Calculated properties

| Crystal | Space group | System | Theory | Remark | Result | expt. |
|---|---|---|---|---|---|---|
| LaAg3B2 | P6/mmm | - | r²SCAN | - | lowest optical phonon at the zone centre (negative if imaginary) 85.70 cm⁻¹ | - |
| TaNb | Pm-3m | - | PBEsol | - | density 12.94 g/cm³; mean distance to the nearest neighbour 2.837 Å; mean distance from Nb to its 8 nearest neighbours 2.837 Å; mean distance from Ta to its 8 nearest neighbours 2.837 Å | - |
| rock-salt CaS | Fm-3m | +1.5% biaxial strain in the (001) plane, other dimensions held | PBE0 | - | computed band gap 4.3 eV | unstrained CaS (Fm-3m): band gap 4.41 eV |
| GaAlP2 | P3m1 | +2% biaxial strain in the (0001) plane | PBEsol | - | transverse speed of sound in a polycrystal 3.855 km/s; elastic Debye temperature 461.9 K | - |
| Pt2Mo-type VNi₂ | Immm, no. 71 | - | PBEsol | - | density of states within about 0.2 eV of the Fermi level 0.842 states/eV per atom; mean Fermi velocity 3.530 10⁵ m/s; shear modulus (Hill average) 99.00 GPa; Young's modulus (Hill average) 260.8 GPa; Poisson's ratio (Hill average) 0.317; longitudinal speed of sound in a polycrystal 6.598 km/s | - |
| CdS | P63/mmc | - | PBE+D3(BJ) | - | energy relative to the wurtzite structure 104.1 meV/atom | - |
| hexagonal Au1 Ga1 O2 | P6₃/mmc, no. 194 | - | PBEsol | - | density of states within about 0.2 eV of the Fermi level 0.092 states/eV per atom; shear modulus (Hill average) 58.55 GPa; Young's modulus (Hill average) 158.0 GPa; elastic constant C11 254.9 GPa; elastic constant C12 103.1 GPa; elastic constant C13 113.9 GPa | - |
| δ-TiH2 | Fm-3m | - | PBEsol | - | energy of formation -0.6 eV per atom | formation enthalpy -144.4 kJ/mol (powder, experimental value quoted from a compilation) |
| tetragonal Hg1 Mg1 S2 | P4̄m2, no. 115 | biaxially strained by +2% in the (001) plane | PBEsol | - | mean electron mass 0.14 electron masses | - |
| A15 Nb₃Au | - | - | rSCAN | - | volume 18 Å³ per atom | volume 17.66 Å³/atom (diffraction) |
| stishovite (silicon(IV) oxide) | - | - | PET-OMat-S+D3(BJ) (machine-learned potential) | - | volume 8 Å³ per atom | volume 7.75 Å³/atom (diffraction) |
| wurtzite cadmium(II) selenide | - | at p = 1.5 GPa | PBEsol | - | lowest optical phonon at the zone centre (negative if imaginary) 25.65 cm⁻¹; mean lattice thermal conductivity at 300 K 5.965 W/(m K); lattice thermal conductivity across the c axis at 300 K 5.608 W/(m K); lattice thermal conductivity along the c axis at 300 K 6.681 W/(m K); mean lattice thermal conductivity at 300 K with a single isotope of each element 6.120 W/(m K) | CdSe (P63mc) at ambient pressure: thermal conductivity 9 W/(m K) (300 K, approximate); CdSe (hexagonal, P63mc) at ambient pressure: thermal conductivity 6.9 W/(m K) (single crystal, along c); CdSe (hexagonal, point group 6mm, P63mc) at ambient pressure: thermal conductivity 6.2 W/(m K) (single crystal, in the basal plane, 293 K) |
| rhombohedral C1 Ti1 V1 | R3m, no. 160 | - | PBEsol | - | resistivity times mean free path, ρλ (mean over directions) 8.750 10⁻¹⁶ Ω m²; resistivity times mean free path, ρλ (in the basal plane) 9.535 10⁻¹⁶ Ω m²; resistivity times mean free path, ρλ (along c) 7.513 10⁻¹⁶ Ω m²; Poisson's ratio (Hill average) 0.384; longitudinal speed of sound in a polycrystal 6.833 km/s; transverse speed of sound in a polycrystal 2.968 km/s | - |
| rhombohedral In2 Li3 | R3̄m, no. 166 | - | PBE | - | resistivity times mean free path, ρλ (along c) 22.61 10⁻¹⁶ Ω m² | - |
| BeZnS2 | P-4m2 | - | PBEsol | - | static permittivity 8 | - |
| alpha-GeTe | R3m | -1% biaxial strain in the (0001) plane | PW91 | - | volume 28 Å³ per atom | unstrained GeTe (Fm-3m): volume 26.81 Å³/atom (diffraction) |
| TiSiC2 | P-4m2 | - | PBE | - | energy of formation -0.1 eV per atom | - |
| tetragonal Br1 I1 K2 | P4/mmm, no. 123 | - | PBE | - | volume 42 Å³ per atom | - |
| tetragonal Ag1 Al1 Ru1 Ti1 | I4̄m2, no. 119 | - | PET-MAD-S 1.6 (machine-learned potential) | - | bulk modulus 160 GPa | - |
| trigonal C1 Mo1 N1 Ta1 | P3m1, no. 156 | - | WC | - | density of states within about 0.2 eV of the Fermi level 0.401 states/eV per atom; mean Fermi velocity 3.313 10⁵ m/s | - |
| orthorhombic Mo1 N2 Nb1 | Pmm2, no. 25 | - | PBE | doubtful: it includes the strain energy of another functional's geometry | energy of formation -0.8 eV per atom | - |
| fcc platinum | - | at p = 5 GPa | GFN1-xTB (tight binding) | - | volume 17 Å³ per atom | Pt (Fm-3m) at ambient pressure: volume 15.09 Å³/atom (diffraction) |
| IrAsSe | P213 | - | PET-OMAD-S (machine-learned potential) | - | bulk modulus 155 GPa | - |
| rhombohedral C1 N1 Nb1 Ru1 | R3m, no. 160 | - | PBEsol | - | lowest optical phonon at the zone centre (negative if imaginary) 187.3 cm⁻¹ | - |
| tetragonal indium metal | I4/mmm, no. 139 | at p = 2 GPa | PW91 | - | resistivity times mean free path, ρλ (in the basal plane) 6.952 10⁻¹⁶ Ω m²; resistivity times mean free path, ρλ (along c) 7.641 10⁻¹⁶ Ω m² | - |
| white tin (elemental tin) | - | biaxially strained by -2.4% in the (001) plane | PET-OMAD-S (machine-learned potential) | without LO-TO splitting | top optical phonon 148 cm⁻¹ | Sn (β-Sn, I41/amd): highest zone-centre phonon 126.6 cm⁻¹ (Γ5 mode, zero-pressure value of fit to pressure data, Raman spectroscopy) |
| rhombohedral zinc germanium dinitride | R3̄m, no. 166 | - | rSCAN | - | mean electron mass 0.35 electron masses | - |
| wurtzite boron nitride | - | biaxially strained by +0.8% in the (112̄0) plane | PBEsol | - | volume 6 Å³ per atom | unstrained BN (F-43m): volume 5.91 Å³/atom (diffraction) |
| zinc-blende GaP | F-43m | at 0.5 GPa | PBEsol | - | computed smallest direct gap 1.867 eV | GaP (F-43m) at ambient pressure: smallest direct gap 2.78 eV (E0 end point of the alloy series) |
| rock-salt barium monoselenide | - | biaxially strained by +1% in the (001) plane | PBE | - | volume 38 Å³ per atom | unstrained BaSe (Fm-3m): volume 35.94 Å³/atom (diffraction) |
| tetragonal N4 Ta1 Ti2 Zr1 | P4mm, no. 99 | - | MACE-MPA-0 (machine-learned potential) | - | elastic constant C44 78.19 GPa; Poisson's ratio (Hill average) 0.316; longitudinal speed of sound in a polycrystal 7.074 km/s; transverse speed of sound in a polycrystal 3.671 km/s; elastic Debye temperature 555.2 K | - |
| trigonal Ga1 Ge1 H1 Sr1 | P3m1, no. 156 | - | vdW-DF-C09 | - | computed smallest direct gap 0.345 eV | - |